Simulation summary

crystal & symmetry & case & experimental value & theory & remark & result \\
\hline
monoclinic ordered InTe0.5Se0.25S0.25 & Cm & - & - & DFT (LDA) & - & m_e* 0.78 m_0 \\
trigonal TiNbAlC & P-3m1 & (0001) in-plane biaxial strain of +1.5% & - & DFT-PBE & - & DOS near E_F (about ±0.2 eV) 0.329 states/eV per atom; total energy per atom referenced to zero strain 6.644 meV per atom; mean in-plane normal stress in the tension-positive convention 4.897 GPa \\
CaZn3O4 & Amm2 & +2% biaxial strain in the (010) plane & - & HSE06@PBE & - & calculated bandgap energy 2.7 eV \\
fergusonite LaNbO4 & C2/c & +1% biaxial strain in the (010) plane, other dimensions held & - & DFT-PBEsol & - & ⟨d_NN⟩ 1.980 Å; smallest first-neighbour distance of niobium 1.857 Å; longest Nb bond length in the first coordination shell 1.928 Å \\
L10 NiFe & P4/mmm & (001) in-plane biaxial strain of -3% & unstrained Fe0.5Ni0.5 (alloy, Fm-3m): ordered moment 2.6 μB (for Fe, neutron diffraction and magnetometry) & DFT-PBE & - & DOS near E_F (about ±0.2 eV) 0.663 states/eV per atom; average v_F 4.384 10⁵ m/s; near-E_F spin polarization -19.39 %; largest local spin magnetic moment μ_spin 2.408 μB \\
rhombohedral Nb5CN4 & R-3m & - & - & DFT-PBEsol & - & DOS near E_F (about ±0.2 eV) 0.428 states/eV per atom \\
rhombohedral ScTaC2 & R-3m & - & - & DFT-PBEsol & - & mean atomic volume 11 A^3/atom \\
orthorhombic Al3B4N6P & Imm2 & (100) in-plane biaxial strain of +1% & - & DFT-PBE & - & lattice parameter a 2.752 Å; unit cell dimension b 2.901 Å; unit-cell edge length c 30.64 Å; theoretical density 3.248 g/cm3; ⟨d_NN⟩ 1.715 Å; smallest first-neighbour distance of boron 1.624 Å \\
GaBSb2 & P-4m2 & - & - & DFT-PBEsol & without LO-TO splitting & maximum zone-center phonon frequency (no LO-TO splitting) 520 cm^-1 \\
ZrCrN2 & P4/mmm & - & - & DFT-r2SCAN & - & DOS near E_F (about ±0.2 eV) 0.327 states/eV per atom; average v_F 5.814 10⁵ m/s; near-E_F spin polarization 42.44 %; largest local spin magnetic moment μ_spin 3.105 μB \\
monoclinic Ga3Al2BN6 & Cm & at 2 gigapascals & - & HSE06@PBE & - & calculated bandgap energy 4.5 eV \\
rhombohedral ZrTiSiN & R3m & - & - & PET-OMat-S (machine-learned potential) & - & formation energy per atom -1.1 eV atom⁻¹ \\
Heusler Co2MnSi & Fm-3m & - & volume 11.09 Å³/atom (diffraction) & DFT-r2SCAN & - & mean atomic volume 11 A^3/atom \\
tetragonal ordered Zn0.5Hg0.5Te & P-4m2 & (001) in-plane biaxial strain of +1% & - & DFT-PBEsol & - & mean atomic volume 31 A^3/atom \\
trigonal WVSe2Te2 & P3m1 & - & - & DFT-PBEsol & doubtful: it includes the strain energy of another functional's geometry & formation energy per atom -0.4 eV atom⁻¹ \\
tetragonal magnesium metagermanate & P4mm & at 0.5 gigapascals & - & DFT-r2SCAN & doubtful & hole effective mass (harmonic mean over directions) 1.167 m_0 \\
orthorhombic Mn2RuPtSb2 & Pmn21 & - & - & DFT-PBEsol & - & magnetization M 1.1 μB per atom \\
BeMg3Hg3S7 & R3m & - & - & SevenNet-0 (machine-learned potential) & - & mean atomic volume 23 A^3/atom \\
Mg2PBr & - & two-dimensional crystal & - & WC & without LO-TO splitting & maximum zone-center phonon frequency (no LO-TO splitting) 419 cm^-1 \\
wurtzite cadmium sulfide & - & (0001) in-plane biaxial strain of +1.2% & unstrained CdS (P63mc): volume 25.12 Å³/atom (diffraction) & DFT (LDA) & - & mean atomic volume 24 A^3/atom \\
hexagonal La8NiAl3 & P63mc & - & - & DFT-PBE & - & magnetization M 0.0 μB per atom \\
tetragonal Pb3Ti2SnO9 & P4mm & (001) in-plane biaxial strain of -2.4% & - & DFT-PBEsol & - & mean atomic volume 13 A^3/atom \\
hexagonal molybdenum phosphide & P-6m2 & (10-10) in-plane biaxial strain of -1% & unstrained MoP (P-6m2): density 7.34 g/cm³; unstrained MoP (WC type, hexagonal, P-6m2): a = 3.23, c = 3.207 Å & DFT-PBE & - & unit-cell edge length c 3.163 Å; theoretical density 7.337 g/cm3; ⟨d_NN⟩ 2.446 Å; smallest first-neighbour distance of molybdenum 2.446 Å; longest Mo bond length in the first coordination shell 2.454 Å; strain perpendicular to the (10-10) plane 0.825 % \\
hexagonal ordered Hf0.5Zr0.5N & P-6m2 & (0001) in-plane biaxial strain of -3% & - & rSCAN & - & calculated bandgap energy 0.0 eV \\
hexagonal Hf6AlSiC4 & P-6m2 & - & - & DFT-PBE & - & formation energy per atom -0.9 eV atom⁻¹ \\
trigonal ordered MgS0.5Se0.5 & P3m1 & - & - & PET-OMat-S (machine-learned potential) & - & formation energy per atom -1.3 eV atom⁻¹ \\
WSeTe & P-3m1 & -1% biaxial strain in the (0001) plane & - & SevenNet-0+D3(BJ) (machine-learned potential) & without LO-TO splitting & maximum zone-center phonon frequency (no LO-TO splitting) 241 cm^-1 \\
MnPtPdNi & Pmmm & - & - & DFT-PBE & - & magnetization M 1.1 μB per atom \\
BiSbS3 & - & two-dimensional crystal & - & DFT-PBE & - & ionization energy 5.9 eV \\
ZrTi3O8 & Cm & +3% biaxial strain in the (010) plane, other dimensions held & - & rigid-ion Morse (force field) & - & total energy per atom referenced to zero strain 27.82 meV per atom; mean in-plane normal stress in the tension-positive convention 11.22 GPa \\
trigonal tin dioxide & P3121 & - & SnO2 (P42/mnm): volume 11.92 Å³/atom (diffraction) & PET-OMAD-S (machine-learned potential) & - & mean atomic volume 16 A^3/atom \\
MgNi3O4 & R-3m & at 3 GPa & - & DFT-PBEsol & - & mean atomic volume 9 A^3/atom \\